Simulation summary

## Ag2CdSnTe4 (I-42m, No. 121)
HSEsol results
formation energy: -0.28 eV/atom

## TmAgSe2 (P212121, No. 19)
r2SCAN results
formation energy: -1.41 eV/atom

## In2Te3 (Imm2, No. 44)
r2SCAN+rVV10 results
formation energy: -0.41 eV/atom
expt.: In2Te3 (F-43m): formation enthalpy -47 kcal/mol (298 K)

## Ti10HgPbSb4 (I422, No. 97)
r2SCAN results
formation energy: -0.43 eV/atom

## trigonal K2GeF6
HSE06 results
formation energy: -2.87 eV/atom
expt.: formation enthalpy -2603 kJ/mol (at 298 K, by solution calorimetry)

## Bi2Se3 (C2/m, No. 12)
r2SCAN+rVV10 results
formation energy: -0.37 eV/atom
expt.: Bi2Se3 (R-3m): formation enthalpy -145.5 kJ/mol (298.15 K)

## Li3YIn4 (R32)
r2SCAN+rVV10 results
formation energy: -0.41 eV/atom

## Sr2GdCu2TaO8 (I4/mcm, No. 140)
r2SCAN+U results
formation energy: -2.73 eV/atom

## Th2C3 (I-43d)
r2SCAN results
formation energy: -0.38 eV/atom

## CaAg2O4 (I41/a, No. 88)
r2SCAN+U results
formation energy: -1.20 eV/atom

## Ag2CdGeTe4 (I-4, No. 82)
HSEsol results
formation energy: -0.23 eV/atom

## GaAlBi2 (R3m, No. 160)
HSE06+D3 results
formation energy: 0.06 eV/atom

## LiCa4B3N6 (Im-3m, No. 229)
r2SCAN results
formation energy: -1.34 eV/atom

## Heusler ScCu2Ga
r2SCAN results
formation energy: -0.40 eV/atom

## CaSn2O3 (Pnma, No. 62)
r2SCAN results
formation energy: -1.95 eV/atom

## Hf6PtC4 (Cmcm, No. 63)
r2SCAN results
formation energy: -1.06 eV/atom

## Ba8Y4CuW3O24 (I4/mmm, No. 139)
r2SCAN+U results
formation energy: -3.08 eV/atom

## MgCdZn2Se4 (I-4, No. 82)
r2SCAN+rVV10 results
formation energy: -0.95 eV/atom

## ε-TiO
r2SCAN results
formation energy: -2.80 eV/atom
expt.: TiO (cubic, Fm-3m): formation enthalpy -519.7 kJ/mol, or -2.693 eV/atom (298 K)

## ScHf3N4 (Cmmm, No. 65)
r2SCAN results
formation energy: -2.03 eV/atom

## Na2CuAs (Cmcm, No. 63)
HSEsol results
formation energy: -0.44 eV/atom

## Ga7AlSb8 (F-43m, No. 216)
r2SCAN+rVV10 results
formation energy: -0.21 eV/atom

## Na2AgP (Cmcm, No. 63)
r2SCAN results
formation energy: -0.43 eV/atom

## BaCaCrF7 (P21/c, No. 14)
r2SCAN+U results
formation energy: -3.78 eV/atom

## KPb4Se5 (C2/m, No. 12)
r2SCAN results
formation energy: -0.73 eV/atom

## PbTiO4 (I41md, No. 109)
r2SCAN results
formation energy: -2.07 eV/atom

## HgZn3Se4 (Pmn21, No. 31)
HSEsol results
formation energy: -0.72 eV/atom

## PrTc4Si2 (Cmmm, No. 65)
r2SCAN results
formation energy: -0.54 eV/atom

## LiRuO2 (C2/m, No. 12)
r2SCAN results
formation energy: -1.43 eV/atom

## In4GeSb2Te (I-42m, No. 121)
r2SCAN+rVV10 results
formation energy: -0.20 eV/atom

## MgHfO3 (R-3, No. 148)
r2SCAN results
formation energy: -3.41 eV/atom

## U2Ga3Al (P63/mmc)
r2SCAN results
formation energy: -0.34 eV/atom